DFT results

As measured, MgZnO2 (alloy, P63mc) has a band gap of 4.5 eV (film). DFT-LDA gives MgZnO2 (space group R3m) (+3.6% biaxial strain in the (10-10) plane, other dimensions held) a calculated direct gap E_g,dir of 1.403 eV.
MS-B86bl gives TiAuZnAl (space group Pmmm) a density of states N(E) averaged over approximately E_F ± 0.2 eV of 0.529 states/eV per atom and a mean Fermi velocity ⟨v_F⟩ of 4.688 10⁵ m/s.
r2SCAN+rVV10 predicts that Sc2AgGa (space group P4/mmm) (remark: doubtful) has a mean Fermi velocity ⟨v_F⟩ of 3.535 10⁵ m/s.
r²SCAN predicts that KRbZnSe2 (space group Ima2) has a calculated electronic band gap of 2.71 eV.